VMn2Al (P4/mmm) by LDA (remark: doubtful: it includes the strain energy of another functional's geometry) -> total-energy difference E − E(ordered Fm-3m) 35.94 meV per atom
orthorhombic nickel diantimonide (Pnnm, no. 58), under biaxial strain of -0.8% in the (010) plane by r²SCAN -> D(E) averaged from about 0.2 eV below to about 0.2 eV above EF 0.385 states/eV per atom, elastic strain energy 1.689 meV per atom, ⟨σ∥⟩ (tension positive) -1.641 GPa
monoclinic TaVO5 (P21/m, no. 11), pressure: 20 GPa by TPSS -> theoretical lowest direct band-gap energy E_dir 1.967 eV
tetragonal NbMoRu2 (P4/mmm, no. 123), under biaxial strain of -0.75% in the (100) plane by PBEsol -> D(E) averaged from about 0.2 eV below to about 0.2 eV above EF 1.082 states/eV per atom, elastic strain energy 2.769 meV per atom, ⟨σ∥⟩ (tension positive) -3.630 GPa
hexagonal Co2NiCu (P-6m2, no. 187) by r²SCAN -> D(E) averaged from about 0.2 eV below to about 0.2 eV above EF 0.917 states/eV per atom, average vF 3.250 10⁵ m/s, electron spin polarization in an energy window around EF -70.03 %, largest on-site spin moment 1.963 μ_B
rhombohedral ScBi2AlO6 (R3, no. 146) by vdW-DF-C09 -> frequency of the lowest Γ-point optical mode (negative values denote imaginary frequencies) 102.3 cm⁻¹
tetragonal CoPtSi4 (P4/mmm, no. 123) by PBEsol -> formation energy -0.54 eV atom⁻¹
orthorhombic ordered Hf0.5Ti0.5Si2 (Amm2, no. 38), uniaxial strain ε = -1% along [001] by PBE -> elastic strain energy 0.782 meV per atom, axial stress under uniaxial loading (tensile positive) -1.513 GPa
orthorhombic Ag3Al3AuSb (Pmm2, no. 25) by PBEsol -> D(E) averaged from about 0.2 eV below to about 0.2 eV above EF 0.347 states/eV per atom
rhombohedral CSi7 (R3m, no. 160) by r²SCAN -> D(E) averaged from about 0.2 eV below to about 0.2 eV above EF 0.040 states/eV per atom
trigonal MgCdZn2O4 (P3m1, no. 156), P3m1 ordering, 20% unlike pairs by PBEsol -> mass density 5.344 g/cm^3, mean NN distance 1.991 Å, a-axis length 3.312 Å, c 21.69 Å
rock-salt indium nitride by optB86b-vdW -> incompressibility 169 GPa; vs measured: bulk modulus = 170 GPa (rocksalt)
orthorhombic zinc tin nitride (Ima2, no. 46), constrained to the ZnGeN2 lattice by SCAN (remark: doubtful) -> D(E) averaged from about 0.2 eV below to about 0.2 eV above EF 0.075 states/eV per atom
LiCl (I4/mmm) by LDA -> frequency of the lowest Γ-point optical mode (negative values denote imaginary frequencies) 103.4 cm⁻¹
hexagonal FeGe (P6/mmm) by PBEsol -> D(E) averaged from about 0.2 eV below to about 0.2 eV above EF 0.784 states/eV per atom, electron spin polarization in an energy window around EF -57.26 %, largest on-site spin moment 1.305 μ_B; vs measured: ordered moment = 1.7 μB (hexagonal, for Fe, neutron diffraction)
MgSiO3 (R3c) by PBE -> theoretical band gap Eg 5.55 eV; vs measured: MgSiO3 (enstatite, Pbca): band gap = 8.8 eV (300 K, normal-incidence specular reflectance)
CoNi2Cu (P2/m) by PBEsol -> a-axis length 4.296 Å, lattice constant b 2.442 Å, c 4.317 Å, mass density 9.394 g/cm^3, mean NN distance 2.442 Å, angle between the a and c axes of the conventional cell 110.6 °
α-AlF3 (R-3c) by PBEsol (remark: doubtful) -> hole conductivity effective mass (directional harmonic mean) 4.960 mₑ
orthorhombic ordered GeS0.5Se0.5 (Pmn21, no. 31) by rev-vdW-DF2 -> a-axis length 3.786 Å, lattice constant b 10.77 Å, c 4.354 Å, mass density 4.797 g/cm^3, mean NN distance 2.515 Å
cubic Li2LaIn (Fm-3m, no. 225), constrained to the Li2MgIn lattice by PBE -> theoretical band gap Eg 0.00 eV
tetragonal Li2BiNbO6 (P4/m, no. 83) by PBEsol -> volume per atom 12.1 Å³/atom
trigonal Cd6S3SeTe2 (P3m1, no. 156) by HSE06 -> theoretical lowest direct band-gap energy E_dir 0.860 eV
cubic iridium monosilicide (F-43m, no. 216) by PET-OMAD-S (machine-learned potential) -> formation energy -0.07 eV atom⁻¹; vs measured: IrSi (Pnma): formation enthalpy = -133.89 kJ/mol
tetragonal ordered Zr0.5Ti0.5O2 (I-4m2, no. 119), under biaxial strain of +3% in the (001) plane by HSE06 -> theoretical band gap Eg 3.38 eV; vs measured: unstrained Zr0.5Ti0.5O2 (alloy, Pbcn): band gap = 3.65 eV (diffuse reflectance at room temperature)